Calculated properties

## cubic LaMg2 (space group Fd-3m, cubic), in the LaAl2 lattice
GGA-PBEsol results
λ: 0.658
electronic mean free path at T = 300 K: 3.697 nm

## cubic ZrN (space group Fm-3m, cubic), in the TiN lattice
GGA-PBEsol results
λ: 0.510
electronic mean free path at T = 300 K: 12.55 nm

## rock-salt LaSb
GGA-PBEsol results
remark: doubtful
λ: 0.083
electronic mean free path at T = 300 K: 27.06 nm

## beta-PdCu
r²SCAN results
λ: 0.096
electronic mean free path at T = 300 K: 34.95 nm

## rock-salt LaTe (space group Fm-3m), at 4.5 GPa
r²SCAN results
remark: doubtful
λ: 0.461

## CsCl-type RhAl, 3 GPa
r²SCAN results
λ: 0.112
electronic mean free path at T = 300 K: 62.50 nm

## C15 TaV2, 4 GPa
r²SCAN results
remark: doubtful
λ: 1.093
electronic mean free path at T = 300 K: 1.474 nm

## WNb (space group Pm-3m)
r²SCAN results
λ: 0.277
electronic mean free path at T = 300 K: 15.58 nm

## B2 AuMg (space group Pm-3m, cubic)
r²SCAN results
λ: 0.392
electronic mean free path at T = 300 K: 16.07 nm

## orthorhombic CaSn (space group Cmcm, orthorhombic), in the BaSn lattice
GGA-PBEsol results
λ: 0.748
electronic mean free path at T = 300 K: 4.055 nm

## B2 MgAg (space group Pm-3m, cubic), (110)-plane biaxial strain: +2.4%, cell clamped out of plane
GGA-PBEsol results
λ: 0.275
electronic mean free path at T = 300 K: 21.69 nm

## fcc Al, 5 GPa
r²SCAN results
λ: 0.314
electronic mean free path at T = 300 K: 34.11 nm
experiment: Al (Fm-3m) at ambient pressure: electron–phonon coupling constant = 0.42 (inversion of superconducting tunnelling spectra)

## CsCl-type ScMg
GGA-PBEsol results
λ: 0.335
electronic mean free path at T = 300 K: 4.219 nm

## purple plague (AuAl2), 2.5 GPa
GGA-PBEsol results
λ: 0.323
electronic mean free path at T = 300 K: 19.15 nm

## V (space group Im-3m), +1% biaxial strain in the (001) plane, other dimensions held
GGA-PBEsol results
remark: doubtful
λ: 1.595
experiment: unstrained V (Im-3m): electron–phonon coupling constant = 0.82 (inversion of superconducting tunnelling spectra)

## AuGa2 (space group Fm-3m), on the lattice of PtGa2
r²SCAN results
λ: 0.745
electronic mean free path at T = 300 K: 9.286 nm
experiment: unstrained AuGa2 (fluorite, Fm-3m): electron–phonon coupling constant = 0.442 (single crystal, by McMillan's formula, from measured Tc, assuming mu* = 0.1)

## L12 ZrAl3
GGA-PBEsol results
λ: 0.374
electronic mean free path at T = 300 K: 10.67 nm

## Li (space group Im-3m)
GGA-PBEsol results
λ: 0.457
electronic mean free path at T = 300 K: 11.48 nm
experiment: Li (phase not stated): electron–phonon coupling constant = 0.4 (recommended thermodynamic lambda)

## B2 YMg (space group Pm-3m, cubic)
GGA-PBEsol results
λ: 0.528
electronic mean free path at T = 300 K: 2.670 nm

## cubic ZrC (space group Fm-3m, cubic), in the TaC lattice
r²SCAN results
λ: 0.133
electronic mean free path at T = 300 K: 41.58 nm

## β-brass (CuZn), 8 GPa
GGA-PBEsol results
λ: 0.264
electronic mean free path at T = 300 K: 19.94 nm

## cubic TaWTiRu (space group F-43m, cubic), in the TaWMoRu lattice
GGA-PBEsol results
λ: 0.243
electronic mean free path at T = 300 K: 13.68 nm

## YAs (space group Fm-3m), on the lattice of YSb
GGA-PBEsol results
remark: doubtful
λ: 0.147
electronic mean free path at T = 300 K: 17.02 nm

## In (space group I4/mmm), +2.4% uniaxial strain along [100]
GGA-PBEsol results
remark: doubtful
λ: 0.968
electronic mean free path at T = 300 K: 8.994 nm
experiment: unstrained In (I4/mmm): electron–phonon coupling constant = 0.805 (tunnelling)

## Ca3GeN (space group Pm-3m)
GGA-PBEsol results
λ: 0.422
electronic mean free path at T = 300 K: 3.517 nm

## rock-salt NbC, 10 GPa
GGA-PBEsol results
λ: 0.735
electronic mean free path at T = 300 K: 4.750 nm
experiment: NbC (NaCl type, Fm-3m) at ambient pressure: electron–phonon coupling constant = 0.7 (by McMillan's formula, derived from measured Tc and Debye temperature)

## orthorhombic WB
GGA-PBEsol results
λ: 0.673
electronic mean free path at T = 300 K: 5.961 nm

## CsCl-type CoAl
GGA-PBEsol results
λ: 0.064
electronic mean free path at T = 300 K: 63.92 nm

## WC-type NbN, under biaxial strain of +1% in the (11-20) plane
GGA-PBEsol results
remark: doubtful
λ: 0.098
electronic mean free path at T = 300 K: 22.57 nm
experiment: unstrained NbN (Fm-3m): electron–phonon coupling constant = 0.906 (by McMillan's formula)

## face-centered cubic Au, 4 GPa
GGA-PBEsol results
λ: 0.150
electronic mean free path at T = 300 K: 40.18 nm
experiment: Au (Fm-3m) at ambient pressure: electron–phonon coupling constant = 0.13 (femtosecond pump-probe reflectivity)

## AlB2-type TaB2, uniaxially strained by -3.6% along [11-20], zero transverse strain
r²SCAN results
λ: 0.946
electronic mean free path at T = 300 K: 6.429 nm

## ZrTi3N4 (space group Pm-3m)
GGA-PBEsol results
λ: 0.773
electronic mean free path at T = 300 K: 3.571 nm